Computed values

Mg5Hg2S6Se (Imm2) by DFT-r2SCAN → hole effective mass mh* harmonically averaged over directions 0.639 m_0
Mg2Si (Fm-3m), ε_biax = +2% in the (001) plane by DFT (LDA) → mean atomic volume 21.1 Å3/atom [experimental value: unstrained Mg2Si (Fm-3m): volume 21.34 Å³/atom (diffraction)]
CaRuO4 (I41/a), +1% biaxial strain in the (001) plane by DFT-r2SCAN → lowest optical phonon frequency at Γ (imaginary shown as negative) 75.78 cm⁻¹
Hg4Se3S (Amm2), -1.5% axial strain in the [010] direction by DFT-PBEsol → total energy per atom referenced to zero strain 0.771 meV atom⁻¹, longitudinal stress in uniaxial tension (+) or compression (−) -0.552 GPa